Calculated properties

Compound, Symmetry, System, observed, Method, Computed smallest direct gap [eV]
Sc3Cd3Sb3SeS2, Cm, -, -, BEEF-vdW, 0.678
ZrTi2SnS8, P2/m, -, -, HSE06+D3(BJ), 1.243
BSi2As, I-42d, +0.75% (001) biaxial strain, -, PBE0, 1.270
CdP2, Pna21, -0.5% uniaxial strain along [010], "unstrained CdP2 (P43212): band gap = 2.02 eV (single crystal, 293 K)", r2SCAN50, 4.663
Ga8NP7, P-4m2, on the lattice of Al8NP7, -, evGW0@r2SCAN, 1.383
magnesium carbodiimide, Pnma, external pressure of 3 GPa, -, DD-RSH-CAM, 7.204
HfMgF6, R-3, -, -, PBEsol, 7.582
ScCsS2, P6_3/mmc, external pressure of 3 GPa, -, DD-r2SCANH, 4.170
Ga3InAu4Hf4, P-43m, external pressure of 4 GPa, -, TASK, 0.828
Sr4HfPbO8, P2/m, -, -, GW (G0W0 from PBEsol), 3.142
SeAt, P-1, -, -, rev-vdW-DF2, 1.038
ordered Mg0.5Zn0.5O, P6_3mc, -, "Mg0.5Zn0.5O (alloy, P63mc): band gap = 4.5 eV (film)", LDA, 1.694